| Formula | Space group | Case | Theory | Volume [Å³ per atom] | experimental value |
|---|---|---|---|---|---|
| tetragonal Hf4AlN4 | I4/m | at 16 gigapascals | r2SCAN | 11.5 | - |
| orthorhombic ZnAu2CdBa | F222 | - | vdW-DF-C09 | 23.6 | - |
| rhombohedral magnesium selenide | R3m | - | r2SCAN | 26.2 | - |
| monoclinic AlCoSi | P21/m | - | PBEsol | 13.3 | - |
| monoclinic Ag2H6N2IBr | Pm | - | PBEsol | 14.8 | - |
| rhombohedral NbLi2SbO6 | R-3 | - | PBEsol | 10.5 | - |
| tetragonal Zr2CuAs3 | P-4m2 | - | r2SCAN+SOC | 18.5 | - |
| Mg3La | Pm-3m | - | PBEsol | 27.2 | Mg3La (Fm-3m): volume 26.29 Å³/atom (diffraction) |
| tetragonal Cs2SbOF5 | I4mm | - | MS-PBEl | 24.3 | - |
| cubic ZnCa | Pm-3m | - | AM05 | 23.9 | - |
| tetragonal Lu2Y2O | P4/mmm | - | BEEF-vdW | 23.6 | - |
| Ge | Ia-3 | - | HISS | 20.7 | Ge (Fd-3m): volume 22.64 Å³/atom (298 K, diffraction) |